Calculated properties

A (110) slab of cadmium telluride CdTe (13.6-Å-thick slab) was studied in HSE06@PBE, where its calculated smallest direct gap equals 2.017 eV. In the lab, bulk CdTe (F-43m) shows a band gap of 1.4 eV (298 K, direct). Within DFT (PBEsol), the monoclinic ordered Cd0.75Zn0.25O (010) surface (C2/m) (4.9-Å-thick slab) (remark: doubtful: the gap is so narrow that the bands may be crossed or inverted) is found to have a calculated smallest direct gap of 0.065 eV. In experiments on bulk Cd0.75Zn0.25O (alloy, Fm-3m), the optical gap is 2.8 eV. Within DFT (PBE), w-BN (P6_3mc) is found to have a calculated smallest direct gap of 8.294 eV. Experimentally, BN (hexagonal (layered), P63/mmc) has a smallest direct gap of 6.42 eV (film, 300 K, photocurrent excitation spectroscopy). A sheet of Bi2Sb2SeTe5 (C2/m) (1 layer) was studied in HSE06@PBE, where its calculated smallest direct gap equals 1.364 eV. Within HSE06@PBE, the monoclinic indium gallium aluminum nitride InGaAlN3 (001) surface (P2_1) (14.6-Å-thick slab) is found to have a calculated smallest direct gap of 2.947 eV. A sheet of WMoS2Te2 (Cm) (1 layer) was studied in r²SCAN+D3(BJ), where its calculated smallest direct gap equals 1.578 eV. A sheet of 2H-WTe2 (P63/mmc) (4 layers) was studied in PBE+rVV10L, where its calculated smallest direct gap equals 1.006 eV. the orthorhombic gallium aluminum arsenide GaAl2As3 (010) surface (Imm2) (12.1-Å-thick slab) was studied in DFT (PBE), where its calculated smallest direct gap equals 1.567 eV. Within DFT (PBE), the hexagonal Cs3HBr2 (11-20) surface (P-6m2) (4.9-Å-thick slab) is found to have a calculated smallest direct gap of 2.684 eV. Within DFT (PBEsol), orthorhombic silver copper sulfide AgCuS (Cmcm) (remark: doubtful: the gap is so narrow that the bands may be crossed or inverted) is found to have a calculated smallest direct gap of 0.370 eV. Experiment gives AgCuS (room-temperature orthorhombic (beta), Cmc21) a band gap of 0.9 eV (optical diffuse reflectance). Within DFT (PBE), the hexagonal molybdenum thallium telluride Mo3TlTe3 (0001) surface (P6_3/m) (9.2-Å-thick slab) is found to have a calculated smallest direct gap of 0.190 eV. A sheet of monoclinic Sb6SSe4Te4 (Cm) (1-layer) was studied in HSE06@PBE, where its calculated smallest direct gap equals 1.310 eV.